Calculated properties

Ba2LaPO6 (space group Fm-3m) was studied in HSE06@PBE, where its calculated bandgap equals 5.9 eV. rutile MoO2 was studied in optB88-vdW, where its calculated bandgap equals 0.0 eV. Al5SbPAs3 (space group Cm) was studied in r2SCAN meta-GGA, where its calculated bandgap equals 1.3 eV. As measured, InSe (gamma, layered, R3m) has an optical gap of 1.55 eV (few layers, 4 layers, 300 K, photoluminescence). A freestanding sheet of gamma-InSe (space group R3m) (3-layer slab) was studied in PBE+D3(BJ), where its calculated bandgap equals 0.8 eV. Within DFT-LDA, a freestanding sheet of CaCdBr4 (space group C2/m) (2-layer slab) is found to have a calculated bandgap of 3.0 eV. Measurements on Sc (P63/mmc) find a band gap of 0 eV (a metal, no gap). Within optB86b-vdW, hcp Sc is found to have a calculated bandgap of 0.0 eV. The (110) surface of PtNiAl2 (space group Pmmm) (10.6 Å film) was studied in r2SCAN meta-GGA, where its calculated bandgap equals 0.0 eV. Within DFT-LDA, Al4AsSb3 (space group Amm2) is found to have a calculated bandgap of 0.6 eV. Pb2SbAs3O12 (space group P312) was studied in r2SCAN meta-GGA, where its calculated bandgap equals 2.4 eV. Al3InC2O2 (space group P3m1) was studied in DFT (PBE), where its calculated bandgap equals 0.0 eV. In the lab, YTaO4 (P2/c) shows an optical gap of 5.1 eV (at an unstated temperature, from absorption and luminescence, on a powder). The (100) face of YTaO4 (space group I-4m2) (8.0 Å thick film) was studied in MS2, where its calculated bandgap equals 3.7 eV. Within HSE06@PBE, a freestanding sheet of W2MoS6 (space group Cm) (1 ML) is found to have a calculated bandgap of 2.4 eV. Experiment gives bulk ZnGeN2 (orthorhombic, Pna21) a band gap of 3.3 eV. The (100) face of beta-NaFeO2-type ZnGeN2 (5.5 Å thick film) was studied in PBE+D3, where its calculated bandgap equals 1.6 eV. SrPd3Pt2 (space group Cmmm) was studied in DFT (PBE), where its calculated bandgap equals 0.0 eV. ZnHgSSe (space group P3m1) was studied in DFT (PBE) (remark: doubtful), where its calculated bandgap equals 0.2 eV. The (11-20) face of PbSnSSe (space group R3m) (4.2 Å thick film) was studied in PBE0@PBE, where its calculated bandgap equals 2.6 eV. Within HSE06 hybrid DFT, Sc2Ga2YN5 (space group I-4m2) is found to have a calculated bandgap of 3.0 eV. The (010) face of GeSiN2O (space group Cm) (8.9 Å thick film) was studied in DFT (PBEsol), where its calculated bandgap equals 2.0 eV. Within r2SCAN meta-GGA, TiVSi4 (space group P21/m) is found to have a calculated bandgap of 0.0 eV. As measured, AgCl (phase not stated) has a band gap of 3.2 eV (50 K). Within HSE06@PBE, AgCl (space group P63mc) is found to have a calculated bandgap of 2.6 eV. MoSeTe (space group R3m) was studied in DFT-LDA, where its calculated bandgap equals 0.7 eV. When bulk HgSe (F-43m) is measured, the band gap is 0.0 eV (zero-gap material). The (110) surface of zinc-blende HgSe (space group F-43m) (11.1 Å film) was studied in PBE+D3(BJ), where its calculated bandgap equals 0.3 eV. In experiments on bulk MgTe (β, wurtzite, P63mc), the band gap is 3.49 eV (direct). The (10-10) surface of wurtzite MgTe (space group P63mc) (15.8 Å film) was studied in HSE06@PBE, where its calculated bandgap equals 3.2 eV. In experiments on bulk AlSb (F-43m), the band gap is 1.65 eV (indirect). Within PBE0@PBE, the (10-10) surface of wurtzite AlSb (space group P63mc) (3.8 Å film) is found to have a calculated bandgap of 3.2 eV. Within HSE06@PBE, CaCdBi4O12 (space group Pm) is found to have a calculated bandgap of 1.0 eV. Be2Zn4TeS2Se3 (space group Cm) was studied in HSE06@PBE, where its calculated bandgap equals 2.3 eV. Within optB86b-vdW, W3GeSi5 (space group Fmm2) is found to have a calculated bandgap of 0.0 eV. Within DFT (PBE), a sheet of Mo3S4Te2 (space group Cm) (1 layer) is found to have a calculated bandgap of 1.4 eV. Measurements on bulk InAs (sphalerite, F-43m) find a band gap of 0.36 eV (at Γ). The (110) face of InAs (13.1 Å thick film) was studied in HSE06+D3(BJ), where its calculated bandgap equals 1.1 eV. Within PBE0@PBE, a sheet of W2MoS3Se3 (space group Cm) (1 layer) is found to have a calculated bandgap of 3.0 eV. A freestanding sheet of Sb4S3Te3 (space group C2/m) (2-layer slab) was studied in HSE06@PBE, where its calculated bandgap equals 0.6 eV. As measured, bulk Al2O3 (θ, C2/m) has a band gap of 7.4 eV. The (100) face of θ-Al2O3 (space group C2/m) (5.8 Å thick film) was studied in DFT (PBE), where its calculated bandgap equals 4.2 eV.